Computed values

Task: estimate the DFT-HSE06 result for TaPt2Cu [Pmmm].
Answer: cell volume per atom 14.9 Å³/atom

Task: estimate the DFT-PBEsol result for LaYV2O8 [I-4m2] (P = 12 GPa).
Answer: cell volume per atom 13.0 Å³/atom

Task: estimate the MACE-MPA-0 (machine-learned potential) result for Si2SnGe [Fmm2].
Answer: cell volume per atom 26.0 Å³/atom

Task: estimate the DFT-r2SCAN result for SrCa2Bi2 [P-3m1].
Answer: cell volume per atom 38.2 Å³/atom

Task: estimate the r2SCAN+D3(BJ)-ATM result for Sc2GaAl3P6 [P31m].
Answer: cell volume per atom 22.1 Å³/atom

Task: estimate the r2SCAN+D3(BJ) result for Ag3ScIn2Te6 [C2].
Answer: cell volume per atom 33.4 Å³/atom

Task: estimate the r2SCAN+rVV10 result for BaPdNiAl [R3m].
Answer: cell volume per atom 22.3 Å³/atom

Task: estimate the PET-OMat-S (machine-learned potential) result for FeSc3N [Pm-3m].
Answer: cell volume per atom 16.8 Å³/atom

Q: What does DFT-PBEsol give for calcium zirconium oxide [Cmcm]?
A: The cell volume per atom is 12.4 Å³/atom.
When CaZrO3 (Pm-3m) is measured, the volume is 12.99 Å³/atom (diffraction).

Q: What does optPBE-vdW give for CdZnS2 [P-4m2] (at 0.5 GPa)?
A: The cell volume per atom is 23.1 Å³/atom.

Task: estimate the SevenNet-l3i5 (machine-learned potential) result for Li2SiSe3 [Cc].
Answer: cell volume per atom 23.7 Å³/atom

Q: What does BEEF-vdW give for MoNbCu3Al3 [P4mm]?
A: The cell volume per atom is 14.7 Å³/atom.